* WAu (space group Pm-3m, no. 221): MACE-MPA-0 (machine-learned potential) cell volume per atom 16.9 Å^3/atom
* HfZrCrN₃ (space group P3m1, no. 156): RPBE cell volume per atom 11.1 Å^3/atom
* Ru₂Ni (space group P-62m, no. 189): PET-OMat-S (machine-learned potential) cell volume per atom 12.9 Å^3/atom
* rhombohedral CrCl₃: rVV10 cell volume per atom 22.3 Å^3/atom [lab value: CrCl3 (P3212): volume = 22.60 Å³/atom (diffraction)]
* Fe (space group Fm-3m), +0.8% biaxial strain in the (001) plane: PBEsol (remark: doubtful) cell volume per atom 9.9 Å^3/atom [lab value: unstrained Fe (Im-3m): volume = 11.78 Å³/atom (298 K, diffraction)]
* AsTe (space group Fm-3m, no. 225): LDA cell volume per atom 24.8 Å^3/atom
* Pb₂Hg₂S₃Se (space group P3m1, no. 156): PET-OMat-S (machine-learned potential) cell volume per atom 32.4 Å^3/atom
* TiMo₃S₈ (space group P-6m2, no. 187), ε_biax = -2% in the (0001) plane: GFN1-xTB (tight binding) (remark: doubtful: it relaxed to a cell whose proportions differ from the given one's by over 8%) cell volume per atom 17.2 Å^3/atom